Q: What does PBEsol give for Cu2ZnGeSeS2Te (Cm)?
A: The highest Γ-point phonon frequency of the simulation cell is 314.1 cm⁻¹ and the excess enthalpy over a mechanical mixture of Cm Cu₂ZnGeS₃Te and Cm Cu₂ZnGeSe₃Te is 9.001 meV atom⁻¹.

Q: What does SevenNet-l3i5 (machine-learned potential) give for CoNiPd₂ (C2/m, #12)?
A: The compression modulus is 171 GPa.

Q: What does optB88-vdW give for CaHf₂Ir₂ (I4/mmm, #139) (same cell size and shape as CaNb₂Ir₂)?
A: The density of states within about 0.2 eV of the Fermi energy is 0.686 states/eV per atom.

Task: estimate the PBEsol result for In2BiSbSe4 (P2/m).
Answer: frequency of the lowest Γ-point optical mode (negative values denote imaginary frequencies) 42.64 cm⁻¹

Q: What does HSE06 give for Co₃LaPd₂ (Cmmm, #65) (-3% [010] uniaxial strain) (remark: doubtful: the cells may be in different spin or electronic states, so their differences needn't come from the stated change)?
A: The density of states within about 0.2 eV of the Fermi energy is 0.354 states/eV per atom, the spin polarization near the Fermi level is -27.81 %, the largest on-site spin moment is 2.156 μB, the E(ε) − E(0) is -4.670 meV atom⁻¹ and the σ_uniaxial (tensile > 0) is -2.421 GPa.

Task: estimate the LDA (VWN) result for Co₂MoTa₃ (Fmm2, #42).
Answer: density of states within about 0.2 eV of the Fermi energy 0.906 states/eV per atom

Task: estimate the PBEsol result for In₇Pb₂ (P3̄1m, #162).
Answer: density of states within about 0.4 eV of the Fermi energy 0.453 states/eV per atom and highest Γ-point phonon frequency of the simulation cell 108.3 cm⁻¹

Task: estimate the PET-OMat-S (machine-learned potential) result for Si₂Ta₃Ti (Fmm2, #42).
Answer: atomic volume 16.0 Å3/atom

Task: estimate the PBEsol result for Au₃F₂H₄Li₃ (Cm, #8).
Answer: ΔEf -0.83 eV atom⁻¹

As measured, Na2O4W (cubic spinel, Fd-3m) has a highest zone-centre phonon of 930 cm⁻¹ (ceramic, Raman spectroscopy).
Task: estimate the r2SCAN result for Na₂O₄W (I4̄2m, #121) (remark: without LO-TO splitting).
Answer: highest Γ-point phonon frequency 939 cm⁻¹

Task: estimate the PBEsol result for V2RhGa (P4/mmm).
Answer: atomic volume 13.2 Å3/atom

Q: What does PBEsol give for PtAu (Pmma)?
A: The frequency of the lowest Γ-point optical mode (negative values denote imaginary frequencies) is 21.32 cm⁻¹.

Task: estimate the HSE06 result for AuPt₂Zn (P4/mmm, #123).
Answer: theoretical energy gap 0.00 eV

Task: estimate the MACE-MPA-0 (machine-learned potential) result for AgAl₂IS₃ (Cm, #8).
Answer: atomic volume 25.4 Å3/atom

Task: estimate the AM05 result for Ag₅Si (Amm2, #38).
Answer: density of states within about 0.4 eV of the Fermi energy 0.326 states/eV per atom

Q: What does HSE06 give for Ti4GeC2P (P-6m2)?
A: The theoretical energy gap is 0.00 eV.